Crystal & Symmetry & System & Method & Remark & Calculated band-gap energy [eV] & experiment \\
\hline
TlGaTe2 (thallium gallium ditelluride) & I4/mcm & - & r²SCAN+rVV10 & - & 0.7 & band gap = 0.84 eV (thermal gap from electrical transport) \\
Mn3Ta2O8 & I41/a & - & r²SCAN0 & - & 5.1 & - \\
inverse spinel magnesium thioindate & Imma & geometry: r2SCAN & QSGW with the vertex & - & 2.4 & - \\
BaLa2In2S7 & Pbam & geometry: r2SCAN & an optimally tuned hybrid with spin-orbit coupling & - & 2.6 & - \\
WCl6 (tungsten(VI) chloride) & R-3 & - & DFT-PBE & - & 1.9 & - \\
1T-TiTe2 & P-3m1 & - & RPBE & it relaxed far from the starting structure & 0.0 & band gap = 0 eV (metallic, no gap) \\
stolzite (lead tungsten oxide) & - & geometry: r2SCAN & B3LYP & - & 4.8 & band gap = 3.9 eV (scheelite) \\
weissbergite (thallium antimony disulfide) & P-1 & - & HSE06+D3 & - & 1.7 & band gap = 1.42 eV (thermal gap, conductivity vs temperature) \\
3R-zirconium(II) chloride & R3m & - & PBE+D3 & - & 0.8 & - \\
zero-dimensional perovskite Cs4PbBr6 & R-3c & - & DFT-HSE06 & - & 4.8 & optical gap = 3.94 eV (single crystal, 295 K, optical absorption) \\
alpha-strontium monoaluminate & - & geometry: r2SCAN & QSGW with the vertex & - & 8.7 & optical gap = 6.5 eV (onset of fundamental absorption in VUV spectra) \\
Bi3O4Cl & C2/c & geometry: r2SCAN & LC-ωPBE & - & 8.4 & optical gap = 2.79 eV (powder, indirect) \\